CoAg2Cu [R3m], -3% uniaxial strain along [0001], other dimensions held by DFT (LDA) => electronic density of states near the Fermi level (within about 0.2 eV) 0.776 states/eV per atom, ⟨vF⟩ 3.857 10⁵ m/s, spin polarisation near the Fermi level -61.02 %, maximum local spin moment 1.493 Bohr magnetons, elastic strain energy 10.99 meV/atom, stress along the uniaxial loading direction (positive for tension) -9.108 GPa
intermetallic PtInPb [Imma] by SCAN => electronic density of states near the Fermi level (within about 0.2 eV) 0.250 states/eV per atom
Hf5C2N3 [I4/mmm], -2.4% uniaxial strain along [001] by DFT-PBEsol => average strain perpendicular to the loading direction 0.369 %
TiHf2NbO8 (titanium hafnium niobium oxide) [P2], +1.5% uniaxial strain along [010], other dimensions held by vdW-DF-cx => net magnetization 0.06 μB/atom
LiV3Fe2O8 [R3m] by PBE+U => net magnetization 0.43 μB/atom
In2GaAs3 (indium gallium arsenide) [P3m1] by rSCAN (remark: doubtful: so small a gap may close between the k-points) => calculated energy gap 0.03 eV
intermetallic CaCdSn2 [P4/mmm], +2.4% biaxial strain in the (001) plane by PBE+SOC => electronic density of states near the Fermi level (within about 0.2 eV) 0.425 states/eV per atom
willemite-II Si3N4 [I-43d], -2% uniaxial strain along [111] by DFT (r2SCAN) => mean atomic volume 9.4 Å3/atom; vs measured: unstrained Si3N4 (P63/m): volume 10.39 Å³/atom (200 K, diffraction)